DFT results

With r²SCAN, we obtain for intermetallic SrZnPd2Ga (I-4m2) a volumetric mass density of 7.204 g/cm^3, an average nearest-neighbor distance of 2.697 Å, a lattice constant a of 4.322 Å, a c lattice constant of 10.75 Å and an average Zn-site bond length (4 nearest neighbors) of 2.535 Å.

With r²SCAN, we obtain for RaPdF6 (R-3m) a hole effective mass mh* harmonically averaged over directions of 4.954 mₑ.

Calculations on Mg2HfO4 (C2/m) (-2.25% biaxial strain in the (100) plane, other dimensions held) with r2SCAN+D3(BJ) yield an average high-frequency dielectric constant of 3.204 and a n∞ (orientational average) of 1.790.

Calculations on Ca2NI (P63/mmc) (+2% biaxial strain in the (10-10) plane) with r2SCAN+D3(BJ)-ATM yield a calculated energy band gap of 2.70 eV.

With GGA-PBEsol, we obtain for Na2K2SSe (P4mm) (remark: doubtful; without LO-TO splitting) a top zone-centre optical mode of 236 cm⁻¹.

With r²SCAN, we obtain for intermetallic BaCuZnIn (R3m) a bulk resistivity at room temperature of 40.0 μΩ cm.

With RS-DDH, we obtain for the lutetium aluminum tantalum oxide LuAlTa2O8 (Cmmm) (cell parameters taken from ScAlTa2O8) a calculated direct band gap of 4.413 eV.

Calculations on ordered K0.5Na0.5AgTe (P-3m1) with GGA-PBEsol yield an elastic stiffness constant C13 of 15.60 GPa, an elastic stiffness constant C33 of 18.88 GPa, an elastic stiffness constant C44 of 11.63 GPa, a polycrystalline Poisson's ratio ν (Hill average) of 0.270, an isotropic aggregate VP of 2.970 km/s and a S-wave velocity of the polycrystalline material of 1.668 km/s.

Calculations on MnFe3Ag2Al6 (I4mm) with PET-OMat-S (machine-learned potential) yield a Voigt–Reuss–Hill shear modulus of 56.06 GPa, a Young's modulus E in the Hill approximation of 145.2 GPa, a max. Γ phonon freq. (computed cell) of 377.3 cm⁻¹, a mixing energy relative to Fe2AgAl3 and Mn2AgAl3 in the P4/mmm structure of 8.215 meV atom⁻¹, a polycrystalline Poisson's ratio ν (Hill average) of 0.295 and an isotropic aggregate VP of 5.621 km/s.

With HSE, we obtain for the sodium lanthanum indium chloride NaLaIn2Cl6 (R3) a calculated direct band gap of 4.666 eV.

Calculations on Heusler Co2FeIn with r²SCAN yield a mean atomic volume of 13.1 A^3/atom. Experiment gives it a volume of 11.67 Å³/atom (diffraction).

With LMBJ, we obtain for CaSc2O4 (P21/m) a calculated energy band gap of 5.35 eV.